First-principles data

| Compound | Symmetry | Case | Theory | Formation energy [eV/atom] | expt. |
|---|---|---|---|---|---|
| Cu2NiO4 | Imma, #74 | - | r2SCAN meta-GGA | -0.83 | - |
| NaO2 | P21/c | - | GGA-PBE | -0.77 | NaO2 (Fm-3m): formation enthalpy = -260.2 kJ/mol (298 K) |
| VCr4ReAs2 | P-4m2 | - | GGA-PBE | -0.04 | - |
| K2P4O11 | Pba2 | - | r2SCAN meta-GGA | -2.31 | - |
| NaBa2Pt3 | R-3m | - | rev-vdW-DF2 | -0.59 | - |
| TlMnO2 | C2/m, #12 | - | r2SCAN+U+rVV10 | -1.46 | - |
| Y2Ni2C | P63/mmc, #194 | - | r2SCAN meta-GGA | -0.31 | - |
| NaOsO3 | R-3c, #167 | - | r2SCAN meta-GGA | -1.43 | - |
| Cu2Fe2S3 | Cmcm | - | r2SCAN+rVV10 | -0.33 | - |
| 3R-ZrCl2 | R3m | - | r2SCAN+D4 | -2.02 | ZrCl2 (phase not stated): formation enthalpy = -502 kJ/mol (298.15 K) |
| Ba3Dy2O6 | R-3c, #167 | - | HSE06 hybrid DFT | -3.07 | - |
| LuCuS2 | P3m1 | - | HSEsol | -1.58 | - |
| TlCu2I3 | Cmcm, #63 | - | r2SCAN meta-GGA | -0.38 | - |
| LaMg2TaO6 | P21, #4 | - | r2SCAN meta-GGA | -3.22 | - |
| Ag2SrSnTe4 | I222 | - | r2SCAN meta-GGA | -0.59 | - |
| Fe9Co3Ni4 | Pm-3m, #221 | - | r2SCAN meta-GGA | -0.08 | - |
| Al3CrO6 | Cm, #8 | - | r2SCAN+U | -3.12 | - |
| B2O2NH | Cc, #9 | - | HSE06 hybrid DFT | -1.74 | - |
| Y2Cu2In | P4/mbm, #127 | - | r2SCAN meta-GGA | -0.43 | - |
| V5As3 | Pnma, #62 | NM calculation | r2SCAN+rVV10 | -0.53 | - |
| Cs9Mn5F24 | Pmmm | - | r2SCAN+U | -2.97 | - |
| ThIrAl | Pnma, #62 | - | r2SCAN meta-GGA | -1.01 | - |
| MoTeSe | P3m1, #156 | - | r2SCAN+rVV10 | -0.50 | - |
| lithium nickel oxide (LiNiO2) | I41/amd, #141 | - | r2SCAN meta-GGA | -1.54 | LiNiO2 (R-3m): formation enthalpy = -593.2 kJ/mol, or -1.537 eV/atom (powder, 298 K, high-temperature oxide melt drop solution calorimetry) |